{"formula": "zircon-type LuVO4", "sg": "I41/amd", "case": "Pd substituting for V, 1 in 6", "xc": "optB88-vdW", "computed largest energy gap near the Fermi level [eV]": 0.928, "computed energy separation between the highest filled and lowest empty states [eV]": 0.438, "observed": "undoped LuVO4 (I41/amd): band gap 3.76 eV (optical absorption)"}
{"formula": "BiYO₂F₂", "sg": "No. 115", "xc": "mBJ", "computed largest energy gap near the Fermi level [eV]": 3.410, "computed energy separation between the highest filled and lowest empty states [eV]": 3.410}
{"formula": "Sr3La4O9", "sg": "R3", "xc": "HSE06", "computed largest energy gap near the Fermi level [eV]": 4.626, "computed energy separation between the highest filled and lowest empty states [eV]": 4.626}
{"formula": "24R-SiC", "sg": "No. 160", "xc": "HSE06", "computed largest energy gap near the Fermi level [eV]": 2.615, "computed energy separation between the highest filled and lowest empty states [eV]": 2.615, "observed": "band gap 2.73 eV (24R, indirect, exciton energy gap, free-exciton binding energy not added, low temperature, optical absorption and luminescence)"}
{"formula": "Zn₂SeMoO₇", "sg": "No. 4", "xc": "RS-DDH", "computed largest energy gap near the Fermi level [eV]": 6.467, "computed energy separation between the highest filled and lowest empty states [eV]": 6.467}
{"formula": "Ga2Al3As4Sb", "sg": "Imm2", "case": "neutral Al vacancy (site 1 of 3), 30-atom cell", "xc": "HSE06", "computed largest energy gap near the Fermi level [eV]": 1.097, "computed energy separation between the highest filled and lowest empty states [eV]": 0.000}
{"formula": "TaBiO₄", "sg": "No. 2", "case": "P on the O site (P(O)) (site 3 of 8), sublattice concentration 1/16", "xc": "N12-SX", "computed largest energy gap near the Fermi level [eV]": 1.877, "computed energy separation between the highest filled and lowest empty states [eV]": 1.877, "total magnetization of the cell [μ_B]": 1, "max. atomic spin moment m_s [μ_B]": 0.372, "observed": "undoped TaBiO4 (P-1): band gap 3.06 eV (powder, UV-vis diffuse reflectance)"}
{"formula": "ordered Ga₀.₇₅Al₀.₂₅As₀.₈₇₅Sb₀.₁₂₅", "sg": "No. 25", "case": "Se on the As site (Se(As)) (site 3 of 4), sublattice concentration 1/14", "xc": "mBEEF", "computed largest energy gap near the Fermi level [eV]": 0.811, "computed energy separation between the highest filled and lowest empty states [eV]": 0.000}
{"formula": "spinel CdIn2O4", "sg": "Fd-3m", "case": "Ga substituting for In, 25% Ga", "xc": "vdW-DF3-opt2", "computed largest energy gap near the Fermi level [eV]": 0.940, "computed energy separation between the highest filled and lowest empty states [eV]": 0.940}
{"formula": "Ag2CdSiSe2Te2", "sg": "C2", "xc": "r²SCAN", "computed largest energy gap near the Fermi level [eV]": 0.772, "computed energy separation between the highest filled and lowest empty states [eV]": 0.772}
{"formula": "GaMnLa₃S₇", "sg": "No. 173", "case": "P on the S site (P(S)) (site 1 of 3), sublattice concentration 1/14", "xc": "BEEF-vdW", "remark": "not the ground state", "computed largest energy gap near the Fermi level [eV]": 0.236, "computed energy separation between the highest filled and lowest empty states [eV]": 0.000}
{"formula": "Li2PbGeCl6", "sg": "R3", "case": "Na substituting for Li (site 1 of 2), 1 in 6", "xc": "DD-r2SCANH", "computed largest energy gap near the Fermi level [eV]": 5.907, "computed energy separation between the highest filled and lowest empty states [eV]": 5.907}
{"formula": "WO3", "sg": "P4/nmm", "case": "Si substituting for W, 1 in 8", "xc": "HSE06", "computed largest energy gap near the Fermi level [eV]": 1.383, "computed energy separation between the highest filled and lowest empty states [eV]": 0.544, "total magnetization of the cell [μ_B]": 1.998, "max. atomic spin moment m_s [μ_B]": 1.190, "observed": "undoped WO3 (P21/c): band gap 2.75 eV"}
{"formula": "TiLu₂MgO₆", "sg": "No. 14", "case": "neutral Ti vacancy (V(Ti)), 40 atoms per supercell", "xc": "r2SCAN+D3(BJ)-ATM", "computed largest energy gap near the Fermi level [eV]": 2.890, "computed energy separation between the highest filled and lowest empty states [eV]": 0.357}
{"formula": "Mg₂SiO₄", "sg": "No. 36", "case": "Lu on the Mg site (Lu(Mg)) (4-fold site), sublattice concentration 1/12", "xc": "HSE06", "computed largest energy gap near the Fermi level [eV]": 6.099, "computed energy separation between the highest filled and lowest empty states [eV]": 0.000, "observed": "undoped Mg2SiO4 (forsterite, olivine, Pnma): band gap 8.8 eV (approximate)"}
{"formula": "NiPSe₃", "sg": "No. 12", "case": "Si on the P site (Si(P)), sublattice concentration 1/6", "xc": "HSE06", "remark": "not the ground state", "computed largest energy gap near the Fermi level [eV]": 1.285, "computed energy separation between the highest filled and lowest empty states [eV]": 0.000, "total magnetization of the cell [μ_B]": 11, "max. atomic spin moment m_s [μ_B]": 1.464, "observed": "undoped NiPSe3 (C2/m): optical gap 1.2 eV"}
{"formula": "MgCd5SeTe5", "sg": "Pm", "case": "S substituting for Te (site 1 of 5), 1 in 10", "xc": "optB88-vdW", "remark": "doubtful: the cell isn't fully relaxed", "computed largest energy gap near the Fermi level [eV]": 0.468, "computed energy separation between the highest filled and lowest empty states [eV]": 0.468}
{"formula": "ordered AlP₀.₅As₀.₂₅Sb₀.₂₅", "sg": "No. 38", "case": "neutral As antisite on the Sb site (As(Sb)), 48 atoms per supercell", "xc": "HSE06", "computed largest energy gap near the Fermi level [eV]": 1.253, "computed energy separation between the highest filled and lowest empty states [eV]": 1.253}
{"formula": "PbFCl-type CaHCl", "sg": "P4/nmm", "case": "Na substituting for Ca, 1 in 8", "xc": "HSE06", "computed largest energy gap near the Fermi level [eV]": 4.224, "computed energy separation between the highest filled and lowest empty states [eV]": 0.000}
{"formula": "Lu₂GeSiO₇", "sg": "No. 8", "case": "neutral Lu vacancy (V(Lu)), 33 atoms per supercell", "xc": "r²SCAN", "remark": "doubtful", "computed largest energy gap near the Fermi level [eV]": 4.259, "computed energy separation between the highest filled and lowest empty states [eV]": 0.370}
{"formula": "Sn₄HfS₉Se", "case": "free-standing 2D crystal", "xc": "optB88-vdW", "computed largest energy gap near the Fermi level [eV]": 0.558, "computed energy separation between the highest filled and lowest empty states [eV]": 0.558}
{"formula": "ordered RbAgSe₀.₅Te₀.₅", "sg": "No. 187", "case": "neutral Ag antisite on the Te site (Ag(Te)), 24 atoms per supercell", "xc": "AM05", "remark": "doubtful", "computed largest energy gap near the Fermi level [eV]": 0.759}
{"formula": "CuPN₂", "sg": "No. 122", "case": "Au on the P site (Au(P)), sublattice concentration 1/8", "xc": "HSE06", "remark": "doubtful: the cells may be in different spin or electronic states, so their differences needn't come from the stated change", "computed largest energy gap near the Fermi level [eV]": 2.525, "computed energy separation between the highest filled and lowest empty states [eV]": 0.106}
{"formula": "ZrS₂Br₂", "case": "Cl on the Br site (Cl(Br)) in a sheet, with 25% chlorine", "xc": "HSE06", "computed largest energy gap near the Fermi level [eV]": 2.521, "computed energy separation between the highest filled and lowest empty states [eV]": 2.521}